First-principles data

## VIrBe (Pnma)
DFT-r2SCAN results
magnetization M: 0.00 μ_B/atom

## YScS$_3$ (Pnma)
HSEsol results
atomic volume: 20.6 Å^3/atom

## BaHfBr$_6$ (P6$_3$/m)
r²SCAN+rVV10 results
magnetization M: 0.00 μ_B/atom

## Tl$_2$PdCl$_6$ (Fm-3m)
r²SCAN+rVV10 results
formation energy per atom: -0.98 eV atom⁻¹

## fergusonite YNbO$_4$
DFT-PBEsol results
atomic volume: 12.1 Å^3/atom
measured: volume = 12.22 Å³/atom (diffraction)

## ScNbS2 (P63/mmc), no spin
DFT-r2SCAN results
formation energy per atom: -1.30 eV atom⁻¹

## Cu$_2$PdCl$_6$ (C2/m)
r²SCAN+rVV10 results
magnetization M: 0.00 μ_B/atom

## LaPt3O6 (Cmmm)
DFT-r2SCAN results
remark: the magnetic order is undecided
magnetization M: 0.04 μ_B/atom

## (SOCl$_2$)(PO$_2$Cl$_3$) (Cm)
r²SCAN+D4 results
ρ$_{calc}$: 1.72 g cm⁻³
energy relative to the most stable decomposition products: 175 meV/atom

## EuH2B2O5 (Cm)
DFT-r2SCAN results
calculated bandgap energy: 0.52 eV

## Lu2PdP2 (P63/mmc)
DFT-r2SCAN results
calculated bandgap energy: 0.00 eV

## Zr$_{10}$Sb$_7$ (P-31m)
DFT-r2SCAN results
formation energy per atom: -0.83 eV atom⁻¹